Simulation summary

Calculations on zinc blende ZnSe (-1.6% uniaxial strain along [001]) with DFT-PBEsol yield a calculated E_gap of 1.22 eV. In experiments on unstrained ZnSe (F-43m), the band gap is 2.8 eV (bulk). Calculations on ordered LiI0.5Br0.5 (space group No. 123) with PBE0@PBE yield a calculated E_gap of 6.26 eV. With SCAN, we obtain for zinc blende GaP (on the lattice of AlP) a calculated E_gap of 1.84 eV. In experiments on unstrained GaP (F-43m), the band gap is 2.2 eV (surface-barrier photoresponse). With GW (G₀W₀@PBE), we obtain for rock salt CaS (space group No. 225) (+2.4% biaxial strain in the (001) plane) a calculated E_gap of 4.13 eV. Measurements on unstrained CaS (cubic, Fm-3m) find a band gap of 4.52 eV (single crystal, indirect, optical absorption). With hybrid DFT (HSE06), we obtain for wurtzite InP (space group P63mc) a calculated E_gap of 1.56 eV. In the lab, InP (P63mc) shows a band gap of 1.42 eV (nanostructure, 300 K, photoluminescence). With DFT (LDA), we obtain for AlB2N2P (space group I-4m2) (-3.6% uniaxial strain along [100]) a calculated E_gap of 0.45 eV. Calculations on cooperite (PtS) with hybrid DFT (HSE06) yield a calculated E_gap of 1.66 eV. In experiments on it, the band gap is 0.64 eV (tetragonal, B17, polycrystal, thermal gap, p-type). With PBE+D3(BJ), we obtain for B3 ZnO (+2.4% uniaxial strain along [110]) a calculated E_gap of 0.58 eV. When unstrained ZnO (zinc blende, F-43m) is measured, the band gap is 3.27 eV. Calculations on YAuO2 (space group No. 194) with GW (G₀W₀@PBE) yield a calculated E_gap of 3.70 eV. Calculations on A15 V3Pt (space group No. 223) with DFT (r2SCAN) yield a calculated E_gap of 0.00 eV. When it is measured, the band gap is 0 eV (a metal, no gap). Calculations on Si2As2O (space group Cmc21) with DFT-PBEsol yield a calculated E_gap of 0.99 eV. With DFT (LDA), we obtain for wurtzite BeO a calculated E_gap of 7.54 eV. In the lab, it shows a band gap of 10.6 eV (wurtzite).